Simulation summary

Calculations on monoclinic ordered BCl1.5I1.5 [Pm] with GW (G0W0 from HSE06) yield a theoretical band gap of 6.09 eV.
With r2SCAN+D4, we obtain for rhombohedral magnesium telluride (MgTe) [R-3m] (-1% uniaxial strain along [11-20]) a theoretical band gap of 2.58 eV. As measured, unstrained MgTe (phase not stated) has a band gap of 3.49 eV.
Calculations on trigonal Mn-Sn-Ni compound Mn2SnNi9 [P-3m1] with PBEsol+DMFT yield a theoretical band gap of 0.00 eV.
With rVV10, we obtain for A15 GeV3 (-1.5% uniaxial strain along [001], other dimensions held) a theoretical band gap of 0.00 eV. Measurements on unstrained GeV3 (Pm-3n) find a band gap of 0 eV (a metal, no gap).
With MN12-SX, we obtain for rhombohedral ordered CdS0.2Te0.8 [R3m] a theoretical band gap of 1.04 eV.
Calculations on rhombohedral Cs-Rb-Na-Bi compound CsRb2Na3Bi2 [R-3m] with PBEsol+D3(BJ) yield a theoretical band gap of 0.15 eV.
Calculations on cubic ordered Hf0.5Ti0.5Ru [Fm-3m] with DFT-HSE06 yield a theoretical band gap of 0.00 eV.
With M06-SX, we obtain for trigonal Be3HgSe3Te [P3m1] a theoretical band gap of 0.00 eV.
With DFT-HSE06, we obtain for hexagonal Ti-Ir-Al compound TiIrAl [P-62m] a theoretical band gap of 0.00 eV.
With HISS, we obtain for trigonal CGe12Si3 [P3m1] a theoretical band gap of 0.00 eV.
Calculations on orthorhombic OsB2 [Pmmn] (+2% biaxial strain in the (001) plane, other dimensions held) with HSEsol yield a theoretical band gap of 0.00 eV. Experimentally, unstrained OsB2 (Pmmn) has a band gap of 0 eV (a metal, no gap).
Calculations on rhombohedral lanthanum bismuth iron oxide (LaBiFe2O6) [R32] with DFT-r2SCAN (remark: doubtful: the gap is so narrow that the bands may be crossed or inverted) yield a theoretical band gap of 0.07 eV. Experimentally, LaBiFe2O6 (orthorhombic perovskite, Pnma) has a band gap of 2.17 eV (ceramic, UV-Vis-NIR diffuse reflectance).